Calculations on a (110)-oriented surface of cubic strontium difluoride (slab thickness = 14.3 Å) with PBE yield a theoretical bandgap energy of 5.53 eV. With HSE06@PBE, we obtain for the (100) surface of ZrO2 (Pca21) (5.3 Å film) a theoretical bandgap energy of 5.66 eV. Measurements on bulk ZrO2 (P21/c) find a band gap of 5.5 eV. With HSE06@PBE, we obtain for diarsenic trioxide (As2O3) (Fdd2, no. 43) a theoretical bandgap energy of 4.58 eV. In the lab, As2O3 (monoclinic, P21/c) shows a band gap of 4.0 eV. Calculations on a (10-10)-oriented surface of ordered Mg0.5Zn0.5O (R-3m, no. 166) (slab thickness = 5.2 Å) with PBE0@PBE yield a theoretical bandgap energy of 3.05 eV. Measurements on Mg0.5Zn0.5O (alloy) find a band gap of 4.5 eV (film). With HSE06, we obtain for a (001)-oriented surface of wolframite nickel tungsten oxide (slab thickness = 7.4 Å) a theoretical bandgap energy of 3.21 eV. When bulk NiWO4 (wolframite, P2/c) is measured, the band gap is 2.97 eV. Calculations on a (10-11)-oriented surface of A-type scandium(III) oxide (slab thickness = 10.3 Å) with HSE06 yield a theoretical bandgap energy of 1.51 eV. When bulk Sc2O3 (Ia-3) is measured, the band gap is 5.7 eV. Calculations on a (0001)-oriented surface of CIn (P63/mmc, no. 194) (slab thickness = 12.5 Å) with WC yield a theoretical bandgap energy of 0.00 eV. With HSE06, we obtain for Br8CaCdZn2 (P-1, no. 2) a theoretical bandgap energy of 4.15 eV. With PBEsol, we obtain for ordered Sr0.5Ca0.5Te (P4/mmm, no. 123) a theoretical bandgap energy of 1.47 eV. Calculations on a 2D sheet of ordered Cd0.5Zn0.5Cl2 (C2/m, no. 12) (2-layer stack) with optB88-vdW yield a theoretical bandgap energy of 3.77 eV. With PBE, we obtain for a (001)-oriented surface of MnP-type nickel monosilicide (slab thickness = 14.0 Å) a theoretical bandgap energy of 0.00 eV. As measured, bulk NiSi (Pnma) has a band gap of 0 eV (a metal, no gap). Calculations on AlAsGa2Sb2 (F222, no. 22) with PBEsol yield a theoretical bandgap energy of 0.00 eV. With HSE06@PBE, we obtain for Mg4O7Zn3 (C2/m, no. 12) a theoretical bandgap energy of 4.13 eV. With PBE, we obtain for a (11-20)-oriented surface of La3LuO6 (P3m1, no. 156) (slab thickness = 7.7 Å) a theoretical bandgap energy of 2.77 eV. Calculations on Mg2TeS (P4/mmm) with GW (G0W0@PBE) yield a theoretical bandgap energy of 1.84 eV. Calculations on ordered Cs0.5Li0.5Br (P4/nmm, no. 129) with PBE yield a theoretical bandgap energy of 4.13 eV. With r²SCAN, we obtain for CuPt-ordered InP0.5As0.5 a theoretical bandgap energy of 0.47 eV. With HSE06@PBE, we obtain for a (010)-oriented surface of H-lanthanum orthoborate (slab thickness = 5.1 Å) a theoretical bandgap energy of 5.88 eV. Calculations on demicheleite-(Cl) (BiSCl) (Pnma) with HSE06@PBE yield a theoretical bandgap energy of 2.41 eV. As measured, it has a band gap of 1.89 eV (SbSI type). Calculations on the (010) surface of In3GaN4 (Cm) (3.4 Å film) with optB88-vdW yield a theoretical bandgap energy of 1.36 eV. With HSE06@PBE, we obtain for a (100)-oriented surface of CaCdF4 (C2/m, no. 12) (slab thickness = 12.5 Å) a theoretical bandgap energy of 6.49 eV. Calculations on a sheet of SnPb3O4 (I4mm) (3 layers) with PBE0@PBE yield a theoretical bandgap energy of 2.38 eV. Calculations on a (010)-oriented surface of Ge2NiPd (P21/m, no. 11) (slab thickness = 7.1 Å) with PW91 yield a theoretical bandgap energy of 0.00 eV. With HSE06@PBE, we obtain for a (001)-oriented surface of SrTe2 (Pa-3, no. 205) (slab thickness = 4.0 Å) a theoretical bandgap energy of 2.22 eV.